Computed values

Calculations on HfTaNb7 [Cm] with r2SCAN yield a density of electronic states g(E) within roughly 0.4 eV on either side of the Fermi level of 1.340 states/eV per atom, a Γ-point frequency of the computational cell's topmost phonon branch of 190.2 cm⁻¹ and a ΔH_mix relative to Ta2Nb7 (C2/m) and Hf2Nb7 (C2/m) of 6.577 meV/atom.

Calculations on Sn7Ge4Si [P3m1] with PBEsol+D3(BJ) yield a computed electronic band gap of 0.0 eV.

With HSE06+D3, we obtain for YPSe4 [P-1] (pressure: 1.5 GPa) a computed direct gap Eg,dir of 2.040 eV.

Calculations on Ti3Co2Cu3 [P-62m] with EAM (force field) (remark: without LO-TO splitting) yield a top zone-centre optical mode of 322 cm⁻¹.

With PBEsol, we obtain for CsAg2RhCl6 [R-3] (remark: doubtful) a harmonic average of the effective mass of holes over crystal directions of 2.220 mₑ.

Calculations on KMg2Cd2P3 [R-3m] (at the lattice parameters of KMg2Cd2As3) with PBEsol yield a lowest zone-centre optic mode frequency (negative when imaginary) of 47.13 cm⁻¹.

With TM, we obtain for SrPdSb [P-6m2] a density of electronic states g(E) within roughly 0.2 eV on either side of the Fermi level of 0.503 states/eV per atom and a mean Fermi speed of 5.955 10⁵ m/s.

With HSE06, we obtain for Ag2ZnTiS4 [I-4] a computed direct gap Eg,dir of 2.577 eV and a harmonic average of the effective mass of holes over crystal directions of 1.047 mₑ.

Calculations on InGaTeS2 [Cmc21] with BEEF-vdW yield an atomic volume of 28 Å³ per atom.

With HSE06, we obtain for GaAlN2 [P4/nmm] (at 2.5 GPa) a computed direct gap Eg,dir of 3.758 eV.

Calculations on Ag3Pd [I4/mmm] with PBEsol yield a density of electronic states g(E) within roughly 0.2 eV on either side of the Fermi level of 0.289 states/eV per atom and a mean Fermi speed of 10.24 10⁵ m/s.

Calculations on LaYIr2B2N2 [P4mm] with PBEsol yield a B0 of 211 GPa.

Calculations on Ru4GeSi3 [R3] with r2SCAN yield a lattice parameter a of 6.680 Å, a cell length c of 8.286 Å, a density of 8.731 g/cc, an average distance from each atom to its closest neighbor of 2.395 Å, a shortest Si–neighbor distance in the first coordination shell of 2.386 Å and a d_max from Si to its first coordination shell of 2.982 Å.

With r2SCAN, we obtain for tetragonal SiS2 [I-42d] (-1.6% biaxial strain in the (001) plane) a lattice parameter a of 5.456 Å, a cell length c of 8.846 Å, a density of 2.326 g/cc, an average distance from each atom to its closest neighbor of 2.135 Å, a shortest S–neighbor distance in the first coordination shell of 2.135 Å and a d_max from S to its first coordination shell of 2.135 Å. In the lab, unstrained SiS2 (I-42d) shows a = 5.42, c = 8.718 Å (X-ray diffraction). In the lab, unstrained SiS2 (orthorhombic, Ibam) shows a density of 2.02 g/cm³.

With r2SCAN, we obtain for Zn2Hg2SeTe3 [P3m1] a density of 6.759 g/cc, an average distance from each atom to its closest neighbor of 2.662 Å, a lattice parameter a of 4.402 Å, a cell length c of 14.55 Å and a mean Zn-site bond distance (CN = 4) of 2.673 Å.

Calculations on In3Al2P4N [Imm2] with PBEsol yield an electron effective mass of 0.12 mₑ.

With r2SCAN, we obtain for SrCaIn4O8 [F-43m] (on the lattice of SrCaSc4O8) an average distance from each atom to its closest neighbor of 2.166 Å and a mean In-site bond distance (CN = 6) of 2.161 Å.

With rev-vdW-DF2, we obtain for NbTiMo2Si4 [Pm] a density of electronic states g(E) within roughly 0.2 eV on either side of the Fermi level of 0.570 states/eV per atom.

With LDA, we obtain for Cu3Ni [R-3m] a computed electronic band gap of 0.0 eV. Measurements on Cu0.75Ni0.25 (alloy, Fm-3m) find a band gap of 0 eV (metallic, no gap).

Calculations on SrYPt2Zn2 [P-3m1] with PBEsol yield a ΔHf of -0.8 eV per atom.

With r2SCAN, we obtain for MgZn5O6 [P3m1] an atomic volume of 12 Å³ per atom.

With WC, we obtain for CuPO4 [I-4] a computed direct gap Eg,dir of 0.856 eV.

Calculations on YClIBr [C2] with r2SCAN+D3(BJ) yield an atomic volume of 38 Å³ per atom.

With PBEsol, we obtain for InGaNAs [Pm] a ΔHf of 0.0 eV per atom.